Simulation summary

With LAK, we obtain for Mo3Ni3Ge2Si (P-6, No. 174) an average DOS within approximately ±0.2 eV of the Fermi level of 0.753 states/eV per atom.

With PBEsol, we obtain for TaNbS5 (P2/m, No. 10) an avg. 1NN shell distance (S site) of 2.316 angstrom.

With PBE, we obtain for Co2Si (Pnma) (spins alternating (010) planes) a volume of 10.6 Å³ per atom. Experimentally, Co2Si (Pnma) has a volume of 10.89 Å³/atom (diffraction).

With PBE+U, we obtain for SrAl2HfO6 (I-42m, No. 121) an effective mass of electrons of 1.15 m0.

Calculations on Co3Ni2Si10 (C2/m, No. 12) (-1% uniaxial strain parallel to [100]) with GFN1-xTB (tight binding) yield a ΔE vs. the undeformed cell of 0.531 meV/atom and a stress along the uniaxial loading direction (positive for tension) of -1.293 GPa.

With PBEsol, we obtain for trigonal LiNbO3 (remark: doubtful: it includes the strain energy of another functional's geometry) a formation energy of -2.64 eV atom⁻¹. Experiment gives LiNbO3 (R3c) a formation enthalpy of -1338 kJ/mol.

Calculations on an ultrathin sheet of GeTe with PBEsol (remark: without LO-TO splitting) yield a top zone-centre optical mode of 196 1/cm.

Calculations on K4MoPtF12 (R-3m) with HSE06 yield a maximum atom-resolved spin moment of 1.109 Bohr magnetons.

Calculations on NaCl-type CaTe with PBEsol yield a Hill-averaged Poisson ratio of 0.240, a polycrystalline longitudinal sound velocity of 4.097 km s⁻¹, a v_t (polycrystal) of 2.396 km s⁻¹ and an elastic Debye temperature θ_D of 251.7 K.

With PBEsol+D3(BJ), we obtain for SrPbAsBr (Pmm2, No. 25) a formation energy of -0.76 eV atom⁻¹.

With r2SCAN+rVV10, we obtain for ordered W0.5Mo0.5N (Pmma, No. 51) an average DOS within approximately ±0.2 eV of the Fermi level of 0.414 states/eV per atom.

Calculations on KLaZrTiO6 (P2/m, No. 10) with r2SCAN yield a volume of 13.0 Å³ per atom.

With rigid-ion Morse (force field), we obtain for Ba2ZrSnO6 (Fm-3m, No. 225) (+1% isotropic strain within the (001) plane) a ΔE vs. the undeformed cell of 2.973 meV/atom and a ⟨σ_∥⟩ (tension positive) of 3.225 GPa.

With PBE, we obtain for InGaO3 (I4/mcm) (at 9 GPa) a calculated band gap of 0.54 eV. Experimentally, InGaO3 (β-Ga2O3 type, C2/m) at ambient pressure has a band gap of 3.3 eV (approximate).

With SCAN, we obtain for Au4InBi (P-6m2, No. 187) (remark: doubtful: it includes the strain energy of another functional's geometry) a formation energy of 0.06 eV atom⁻¹.

Calculations on anatase HfO2 with LDA yield a formation energy of -3.94 eV atom⁻¹. In experiments on HfO2 (phase not stated), the formation enthalpy is -1110 kJ/mol.